crystal & space group & case & theory & remark & result & lab value \\
\hline
Cr$_3$O$_8$Zn$_3$ & R-3m & spins parallel & HSE06 hybrid DFT & - & largest local magnetic moment (spin contribution) 2.680 Bohr magnetons & - \\
C$_{14}$H$_{16}$Cu$_2$N$_8$S$_4$ & P-1 & at 1 GPa & DFT-LDA & - & largest local magnetic moment (spin contribution) 0.412 Bohr magnetons & - \\
Cl$_6$CrInSn & P3 & +1.5% shear strain between [1-100] and [11-20] & vdW-DF-cx & - & largest local magnetic moment (spin contribution) 2.776 Bohr magnetons & - \\
CGd$_2$N$_2$O$_2$ & P-3m1 & +0.8% biaxial strain in the (0001) plane & r2SCAN meta-GGA & - & largest local magnetic moment (spin contribution) 6.753 Bohr magnetons; E(ε) − E(0) 0.942 meV per atom; average in-plane stress (σ$_{xx}$ + σ$_{yy}$)/2 (tensile > 0) 1.602 GPa & - \\
LaMnO$_6$Sb & P312 & -2% biaxial strain in the (0001) plane & DFT (PBEsol) & - & largest local magnetic moment (spin contribution) 2.676 Bohr magnetons; magnetocrystalline anisotropy energy (MAE, easy axis positive) -0.004 meV per atom; volumetric magnetocrystalline anisotropy K$_{mc}$ (positive for easy axis, negative for easy plane) -0.053 MJ/m³; orbital part of the moment on the most strongly magnetic element -0.021 Bohr magnetons; E(ε) − E(0) 9.638 meV per atom; average in-plane stress (σ$_{xx}$ + σ$_{yy}$)/2 (tensile > 0) -5.810 GPa & - \\
ilmenite NiTiO3 & R-3 & at 12 GPa & r2SCANh & - & largest local magnetic moment (spin contribution) 1.678 Bohr magnetons & NiTiO3 (trigonal, R-3) at ambient pressure: ordered moment 2.2 μB (for Ni, 4.2 K) \\
MgMnMo$_2$O$_8$ & P2 & +1% biaxial strain in the (010) plane, other dimensions held & mTASK & - & largest local magnetic moment (spin contribution) 4.633 Bohr magnetons & - \\
CrLiS$_2$ & P-3m1 & - & r2SCAN0 & not the ground state & largest local magnetic moment (spin contribution) 3.091 Bohr magnetons & ordered moment 2.26 μB (powder, for Cr, neutron diffraction) \\